| Crystal | Space group | measured | Functional | Remark | Result |
|---|---|---|---|---|---|
| CaMgAu2Si | I-4m2 | - | r2SCAN meta-GGA | - | crystal density 7.887 g/cm³; mean nearest-neighbor separation 2.735 angstrom; lattice parameter along the a axis 4.210 angstrom; cell parameter along the c axis 11.56 angstrom; avg. NN distance at the Si site (8 neighbors) 2.788 angstrom |
| AuCu | P-6m2 | AuCu (tetra-auricupride, P4/mmm): density 15.03 g/cm³ | r2SCAN meta-GGA | - | crystal density 14.55 g/cm³; mean nearest-neighbor separation 2.696 angstrom; lattice parameter along the a axis 2.829 angstrom; cell parameter along the c axis 4.289 angstrom; avg. NN distance at the Au site (12 neighbors) 2.763 angstrom |
| TiPtCu | P4/nmm | - | r2SCAN meta-GGA | - | crystal density 11.66 g/cm³; mean nearest-neighbor separation 2.584 angstrom; lattice parameter along the a axis 3.281 angstrom; cell parameter along the c axis 8.109 angstrom; avg. NN distance at the Cu site (14 neighbors) 2.830 angstrom |
| HfMoSn | I4/mmm | - | r2SCAN meta-GGA | - | crystal density 10.74 g/cm³; mean nearest-neighbor separation 2.892 angstrom; lattice parameter along the a axis 4.131 angstrom; cell parameter along the c axis 14.25 angstrom; avg. NN distance at the Mo site (12 neighbors) 2.925 angstrom |
| MgCu2SiTe3Se | Cm | - | r2SCAN meta-GGA | - | crystal density 5.074 g/cm³; mean nearest-neighbor separation 2.471 angstrom; lattice parameter along the a axis 8.513 angstrom; b lattice parameter 8.529 angstrom; cell parameter along the c axis 7.134 angstrom; conventional unit cell angle β 125.9 degrees |
| isoferroplatinum (FePt3) | - | density 18.42 g/cm³ (isoferroplatinum, calculated from X-ray cell), a = 3.866 Å (X-ray powder diffraction) | r2SCAN meta-GGA | not the ground state | crystal density 18.09 g/cm³; mean nearest-neighbor separation 2.750 angstrom; lattice parameter along the a axis 3.889 angstrom; avg. NN distance at the Fe site (12 neighbors) 2.750 angstrom |
| beta-lead dioxide | P42/mnm | density 9.42 g/cm³ (plattnerite (rutile type)), a = 4.91, c = 3.385 Å (β, rutile) | r2SCAN meta-GGA | - | crystal density 9.335 g/cm³; mean nearest-neighbor separation 2.170 angstrom; lattice parameter along the a axis 4.994 angstrom; cell parameter along the c axis 3.413 angstrom; avg. NN distance at the Pb site (6 neighbors) 2.178 angstrom |
| Ca3Fe2PbO9 | P-3m1 | - | r2SCAN meta-GGA | - | crystal density 5.129 g/cm³; mean nearest-neighbor separation 1.980 angstrom; lattice parameter along the a axis 5.339 angstrom; avg. NN distance at the Ca site (12 neighbors) 2.691 angstrom |
| Ag2Zn3 | R-3m | - | r2SCAN meta-GGA | - | crystal density 8.973 g/cm³; mean nearest-neighbor separation 2.668 angstrom; lattice parameter along the a axis 4.410 angstrom; cell parameter along the c axis 13.58 angstrom; avg. NN distance at the Ag site (14 neighbors) 2.884 angstrom |
| AgZnHgI5 | P1 | - | r2SCAN meta-GGA | - | crystal density 5.016 g/cm³; mean nearest-neighbor separation 2.661 angstrom; lattice parameter along the a axis 7.122 angstrom; b lattice parameter 7.271 angstrom; cell parameter along the c axis 8.008 angstrom; avg. distance from Hg to its 4 NNs 2.875 angstrom |
| AuInSe4 | C2/m | - | DFT (PBEsol) | - | crystal density 7.577 g/cm³; mean nearest-neighbor separation 2.541 angstrom; lattice parameter along the a axis 11.91 angstrom; b lattice parameter 3.923 angstrom; cell parameter along the c axis 6.881 angstrom; conventional unit cell angle β 121.2 degrees |
| AlB3NAs3 | Pm | - | r2SCAN meta-GGA | - | crystal density 4.424 g/cm³; mean nearest-neighbor separation 1.887 angstrom; lattice parameter along the a axis 5.090 angstrom; b lattice parameter 3.080 angstrom; cell parameter along the c axis 7.141 angstrom; conventional unit cell angle β 91.29 degrees |
| Cs6OTe2 | P-3m1 | - | r2SCAN meta-GGA | - | crystal density 4.579 g/cm³; mean nearest-neighbor separation 3.100 angstrom; lattice parameter along the a axis 8.226 angstrom; cell parameter along the c axis 6.614 angstrom; avg. NN distance at the Te site (12 neighbors) 4.077 angstrom |
| Ta3Ru | Immm | - | r2SCAN meta-GGA | - | crystal density 15.94 g/cm³; mean nearest-neighbor separation 2.770 angstrom; lattice parameter along the a axis 3.198 angstrom; b lattice parameter 4.537 angstrom; cell parameter along the c axis 9.245 angstrom; minimum Ru–neighbor distance d_min 2.768 angstrom |
| PbSn3S4 | Cmmm | - | r2SCAN meta-GGA | - | crystal density 5.737 g/cm³; mean nearest-neighbor separation 2.907 angstrom; lattice parameter along the a axis 8.273 angstrom; b lattice parameter 11.70 angstrom; cell parameter along the c axis 4.137 angstrom; avg. NN distance at the S site (6 neighbors) 2.925 angstrom |
| Sc2PdGa3 | P3m1 | - | r2SCAN meta-GGA | - | crystal density 6.236 g/cm³; mean nearest-neighbor separation 2.631 angstrom; lattice parameter along the a axis 4.266 angstrom; cell parameter along the c axis 6.851 angstrom; avg. NN distance at the Pd site (10 neighbors) 2.804 angstrom |